Computed values

According to r2SCAN+rVV10, ZnAlAsSe (P3m1) has a volume of 22.6 Å³ per atom.

According to r2SCAN+rVV10, triclinic Bi$_2$Hg$_4$TaF$_{12}$ (P1, no. 1) has a volume of 17.8 Å³ per atom.

According to r2SCAN+rVV10, CdTiSnS4Cl2 (P3m1) has a volume of 22.3 Å³ per atom.

At the r2SCAN level, CsCl-type TiCo (NSP calculation) shows a volume of 12.8 Å³ per atom.

At the r2SCAN level, rhombohedral Co$_2$Pd$_3$ (R$\bar{3}$m, no. 166) shows a volume of 13.5 Å³ per atom.

According to r2SCAN+rVV10, MgTe9 (C2) has a volume of 32.9 Å³ per atom.

At the r2SCAN+rVV10 level, tetragonal Ta$_2$Ir$_2$InSb (P$\bar{4}$m2, no. 115) shows a volume of 19.6 Å³ per atom.

According to r2SCAN, B19 MoIr (Pmma, no. 51) (NSP calculation) has a volume of 14.7 Å³ per atom. Experiment gives MoIr (Pmma) a volume of 14.64 Å³/atom (diffraction).

According to r2SCAN+rVV10, monoclinic PoTe (P2, no. 3) has a volume of 35.6 Å³ per atom.

At the r2SCAN+U level, PdMoO4 (Cmmm) shows a volume of 11.1 Å³ per atom.

According to r2SCAN, W3Mn (Fm-3m) has a volume of 15.1 Å³ per atom.

At the r2SCAN level, orthorhombic CsCr$_3$S$_3$ (Fmmm, no. 69) shows a volume of 24.4 Å³ per atom.

At the r2SCAN+rVV10 level, trigonal Ba$_{14}$CoHf$_{12}$TaO$_{42}$ (P3m1, no. 156) shows a volume of 14.4 Å³ per atom.

At the r2SCAN level, orthorhombic ZnGa$_2$SnN$_4$ (Pmn2$_1$, no. 31) shows a volume of 12.4 Å³ per atom.

According to r2SCAN, cubic TiNiZn$_2$ (F$\bar{4}$3m, no. 216) has a volume of 13.1 Å³ per atom.

According to PBEsol, ScZrTc2 (Fm-3m) has a volume of 16.7 Å³ per atom.

According to r2SCAN, tetragonal Mo$_2$RuAl$_4$B$_2$ (I$\bar{4}$m2, no. 119) has a volume of 12.3 Å³ per atom.

At the r2SCAN level, BaMgBiH (P4/nmm) shows a volume of 26.7 Å³ per atom.

At the vdW-DF-cx level, IrTe2 (P2/m) shows a volume of 23.9 Å³ per atom. Measurements on IrTe2 (C2) find a volume of 23.77 Å³/atom (100 K, diffraction).

At the r2SCAN+U level, WMoO6 (P-1) shows a volume of 13.2 Å³ per atom.

At the r2SCAN level, orthorhombic PtSnO$_4$ (Pnma, no. 62) shows a volume of 13.1 Å³ per atom.

At the r2SCAN level, cubic Nb$_3$MoC$_4$ (Pm$\bar{3}$m, no. 221) shows a volume of 11.0 Å³ per atom.

According to r2SCAN+rVV10, orthorhombic NdOF (Pnma, no. 62) has a volume of 14.7 Å³ per atom. Measurements on NdOF (R-3m) find a volume of 14.74 Å³/atom (diffraction).

At the r2SCAN level, cubic BeB$_7$P$_8$ (F$\bar{4}$3m, no. 216) shows a volume of 12.0 Å³ per atom.

At the r2SCAN level, MoRuB4 (P-6m2) shows a volume of 9.2 Å³ per atom.

According to r2SCAN, cubic ordered In$_{0.5}$Ga$_{0.5}$F$_3$ (Pn$\bar{3}$, no. 201) has a volume of 13.9 Å³ per atom.

At the HSE06 level, orthorhombic LiGaWMo$_2$O$_8$ (Cmc2$_1$, no. 36) shows a volume of 10.4 Å³ per atom.

At the r2SCAN level, HfMn2FeCo4 (P4/mmm) shows a volume of 12.6 Å³ per atom.

At the r2SCAN level, monoclinic NdCrOSeS (C2/m, no. 12) shows a volume of 17.7 Å³ per atom.

According to r2SCAN, orthorhombic Y$_2$PaRu$_2$ (Fdd2, no. 43) has a volume of 22.9 Å³ per atom.

At the r2SCAN level, CuAu3Ga2Al2Te8 (P2/m) shows a volume of 30.4 Å³ per atom.

According to r2SCAN, tetragonal V$_2$Fe$_4$GeSi (P4/mmm, no. 123) has a volume of 11.5 Å³ per atom.